DFT results

compound & symmetry & method & result & experimental value \\
\hline
cubic double perovskite La$_2$CoFeO$_6$ & - & r2SCAN+U & dE_g/dP 10.9 meV/GPa; computed bandgap volume deformation potential α$_V$ -2.24 eV; computed V(∂E$_g$^dir/∂V) -2.26 eV; slope of ln(magnetic moment) vs. ln(volume) 0.08; bulk modulus of elasticity 205 GPa & - \\
Sr2CeO4 & Pbam & r2SCAN & dE_g/dP 9.1 meV/GPa; computed bandgap volume deformation potential α$_V$ -0.92 eV; computed V(∂E$_g$^dir/∂V) -1.21 eV; bulk modulus of elasticity 102 GPa & - \\
Eu$_3$As$_2$S$_8$ & R-3c & r2SCAN+rVV10 & dE_g/dP -17.6 meV/GPa; computed bandgap volume deformation potential α$_V$ 0.58 eV; computed V(∂E$_g$^dir/∂V) 0.55 eV; slope of ln(magnetic moment) vs. ln(volume) 0.04; bulk modulus of elasticity 32.7 GPa & - \\
C$_{10}$H$_{12}$ClN$_3$O & P-1 & r2SCAN+rVV10 & dE_g/dP -61.6 meV/GPa; computed bandgap volume deformation potential α$_V$ 0.86 eV; bulk modulus of elasticity 14.0 GPa & - \\
Mg$_3$MoN$_3$ & Cmcm & r2SCAN & dE_g/dP -99.9 meV/GPa; computed bandgap volume deformation potential α$_V$ 4.70 eV; computed V(∂E$_g$^dir/∂V) 2.99 eV; slope of ln(magnetic moment) vs. ln(volume) 4.73; bulk modulus of elasticity 47.0 GPa & - \\
LaCrSnO6 & P-31c & r2SCAN+U & dE_g/dP 0.2 meV/GPa; computed bandgap volume deformation potential α$_V$ -0.03 eV; computed V(∂E$_g$^dir/∂V) -0.92 eV; slope of ln(magnetic moment) vs. ln(volume) 0.99; bulk modulus of elasticity 134 GPa & - \\
BaFe$_2$(SeO$_3$)$_4$ & P2/c & r2SCAN+U & dE_g/dP 9.6 meV/GPa; computed bandgap volume deformation potential α$_V$ -0.51 eV; computed V(∂E$_g$^dir/∂V) -0.35 eV; slope of ln(magnetic moment) vs. ln(volume) 0.00; bulk modulus of elasticity 52.6 GPa & - \\
C18H10F12I2N2 & P-1 & r2SCAN+rVV10 & dE_g/dP -94.3 meV/GPa; computed bandgap volume deformation potential α$_V$ 1.10 eV; computed V(∂E$_g$^dir/∂V) 1.10 eV; bulk modulus of elasticity 11.7 GPa & - \\
CaTiVO$_5$ & C2/c & r2SCAN+U & dE_g/dP 3.2 meV/GPa; computed bandgap volume deformation potential α$_V$ -0.35 eV; computed V(∂E$_g$^dir/∂V) -0.66 eV; slope of ln(magnetic moment) vs. ln(volume) 0.19; bulk modulus of elasticity 110 GPa & - \\
CsH$_3$Se$_2$O$_8$ & P2$_1$/c & r2SCAN & dE_g/dP 35.2 meV/GPa; computed bandgap volume deformation potential α$_V$ -0.49 eV; computed V(∂E$_g$^dir/∂V) -0.59 eV; bulk modulus of elasticity 13.9 GPa & - \\
cobalt carbonate & Pnma & r2SCAN+U & dE_g/dP -3.6 meV/GPa; computed bandgap volume deformation potential α$_V$ 0.45 eV; computed V(∂E$_g$^dir/∂V) 0.35 eV; slope of ln(magnetic moment) vs. ln(volume) 0.06; bulk modulus of elasticity 125 GPa & CoCO3 (calcite structure, R-3c): bulk modulus 125 GPa (powder, 300 K, high-pressure energy-dispersive XRD) \\
C$_{14}$H$_{10}$Br$_2$CuN$_4$ & P2$_1$/c & r2SCAN+rVV10 & dE_g/dP -21.6 meV/GPa; computed bandgap volume deformation potential α$_V$ 0.30 eV; computed V(∂E$_g$^dir/∂V) 0.21 eV; bulk modulus of elasticity 14.1 GPa & - \\